In6Pd4La [P-6m2, No. 187]; r²SCAN; permittivity at 633 nm (ε1) -10; permittivity at 633 nm (ε2) 16
Zn3Rh2Mg2 [C2/m, No. 12]; r²SCAN; mean Bader basin volume (Mg) 5.8 Å³; mean Bader basin volume (Rh) 24.3 Å³; mean Bader basin volume (Zn) 14.2 Å³
Ga2ZnPt2La [P-3m1, No. 164]; r²SCAN; permittivity at 633 nm (ε1) -2.5; permittivity at 633 nm (ε2) 14
C7H7IN2O3 [P-1, No. 2]; r²SCAN+rVV10; elastic constant (C24) 3.7 GPa; elastic constant (C25) 0.2 GPa; elastic constant (C26) -9.3 GPa; elastic constant (C34) -1.4 GPa; elastic constant (C35) 15.0 GPa; elastic constant (C36) -5.3 GPa
PdPO5H [P-1, No. 2]; r²SCAN; electron mass (at 7° from [111]) 1.1 m_e; electron mass (at 16° from [1−10]) 3.3 m_e; electron mass (at 14° from [11−1]) 6.5 m_e
ZnTeO4 [P2/c, No. 13]; r²SCAN; bulk modulus 148 GPa
TaK3Se4 [Pnma, No. 62]; r²SCAN+rVV10 shifted to the HSE06 gap; refractive index at 589 nm (along a) 2.29; refractive index at 589 nm (along b) 2.32; refractive index at 589 nm (along c) 2.28
Al15AuPt4La5 [I4mm, No. 107]; r²SCAN; interband ε2 (0.5 eV) 52; interband ε2 (0.75 eV) 50; interband ε2 (1 eV) 34; interband ε2 (1.25 eV) 24; interband ε2 (1.5 eV) 27; interband ε2 (2 eV) 20
CsCaPmBr6 [P-31c]; r²SCAN+rVV10 shifted to the HSE06 gap (remark: 4f levels left out); onset of direct absorption at 1 per μm 5.75 eV; computed onset above band gap 0.02 eV; onset of direct absorption at 10 per μm 5.82 eV; direct absorption at 589 nm 0.00 per μm; efficiency of an ideal solar cell 0.5 μm thick by direct absorption 0.0 %
NaNpO6As [P-1, No. 2]; r²SCAN; formation energy -2.30 eV per atom
In2PtPdBa [P4/nmm, No. 129]; r²SCAN; mean Bader basin volume (Ba) 26.4 Å³; mean Bader basin volume (Pd) 23.9 Å³; mean Bader basin volume (Pt) 30.1 Å³; mean Bader basin volume (In) 21.3 Å³
MnYbO4 [I41/amd, No. 141]; r²SCAN+U; absorption of a small sphere in water (400 to 700 nm) 3.9 μm²/μm³; absorption of a small sphere in water (700 to 1350 nm) 1.6 μm²/μm³
V2Li6O7 [P-1, No. 2]; r²SCAN+U; mean electron effective mass 5.60 electron masses
Ca2PtCu [Amm2]; r²SCAN; formation energy -0.61 eV per atom
Y8C3Te2 [C2/m]; r²SCAN; volume 26.0 Å³ per atom
Pd6HfCa [P4/mmm, No. 123]; r²SCAN; absorption of a small sphere in water (400 to 700 nm) 10 μm²/μm³; absorption of a small sphere in water (700 to 1350 nm) 4.9 μm²/μm³
Mn3V2Nb [P4/mmm, No. 123]; r²SCAN; mean interband ε2 from 800 to 2500 nm 44
AuPdSb [I4mm, No. 107]; r²SCAN; resistivity times mean free path along worst axis 12.6 ×10⁻¹⁶ Ω m²
Rh4Ge3As [Pm]; r²SCAN; elastic constant (C46) -0.3 GPa
SnAuHo [P63mc, No. 186]; r²SCAN; volume 23.2 Å³ per atom [experiment: SnAuHo (F-43m): volume 24.22 Å³/atom (diffraction)]
Ga2Au2Ca5 [Cmce, No. 64]; r²SCAN; nearest neighbours (Ga–Ga) 2.53 Å; nearest neighbours (Ca–Au) 3.04 Å
Sc2Y2Si2N [I4/mmm, No. 139]; r²SCAN; bulk modulus 101 GPa
ordered Ca3Sb1.5P0.5 [P21/c, No. 14]; r²SCAN+rVV10; mean Bader basin volume (Ca) 16.6 Å³; mean Bader basin volume (Sb) 61.0 Å³; mean Bader basin volume (P) 44.2 Å³
Cr6ScP4 [P-6m2, No. 187]; r²SCAN; electrons per atom (filled shells, Sc 3d) 1.9; band centre from the Fermi level (filled shells, Sc 3d) -3.05 eV; electrons per atom (filled shells, Cr 3d) 5.1; band centre from the Fermi level (filled shells, Cr 3d) -2.44 eV; electrons per atom (filled shells, P 3p) 3.9; band centre from the Fermi level (filled shells, P 3p) -4.64 eV